DFT results

| Formula | Space group | Case | Functional | Remark | Maximum zone-center phonon frequency (no LO-TO splitting) [cm⁻¹] | observed |
|---|---|---|---|---|---|---|
| rock-salt InN | Fm-3m | +1.5% biaxial strain in the (001) plane | LAK | without LO-TO splitting | 313 | InN (F-43m): highest zone-centre phonon = 457 cm⁻¹ (film, Raman scattering) |
| 3R-copper indium oxide | - | - | r2SCAN meta-GGA | without LO-TO splitting | 672 | highest zone-centre phonon = 678 cm⁻¹ (3-layer polytype, powder, Raman) |
| wurtzite cadmium(II) selenide | - | - | Stillinger-Weber (force field) | without LO-TO splitting | 260 | - |
| Au$_4$AsF | P$\bar{4}$3m | - | DFT (PBEsol) | without LO-TO splitting | 352 | - |
| cuprite-type disilver oxide | - | ε$_{biax}$ = -1.5% in the (001) plane, all other strains zero | PET-OMat-S (machine-learned potential) | without LO-TO splitting | 545 | unstrained Ag2O (Pn-3m): highest zone-centre phonon = 540 cm⁻¹ (powder, 300 K, far-infrared absorption) |
| SnGe5C2 | P3m1 | - | GFN1-xTB (tight binding) | without LO-TO splitting | 706 | - |
| rutile tin(IV) oxide | - | (001) plane strained biaxially by -1% | MACE-MPA-0 (machine-learned potential) | without LO-TO splitting | 724 | unstrained SnO2 (rutile, P42/mnm): highest zone-centre phonon = 782 cm⁻¹ (single crystal, B2g, Raman active) |
| CuAu-I ordered InGaAs$_2$ | - | +3% [110] uniaxial strain, lateral dimensions fixed | PBE+D3(BJ) | without LO-TO splitting | 235 | - |
| Ga2PAs | R3m | on the lattice of In2PAs | PET-OMAD-S (machine-learned potential) | without LO-TO splitting | 266 | - |
| TiSSe | - | sheet, +2% biaxial strain in its plane | GFN1-xTB (tight binding) | without LO-TO splitting | 293 | - |
| Mg$_5$STe$_4$ | R3m | - | PET-OMat-S (machine-learned potential) | without LO-TO splitting | 354 | - |
| Lu$_2$AlN$_3$ | P$\bar{3}$m1 | at 3 GPa | DFT (PBE) | without LO-TO splitting | 641 | - |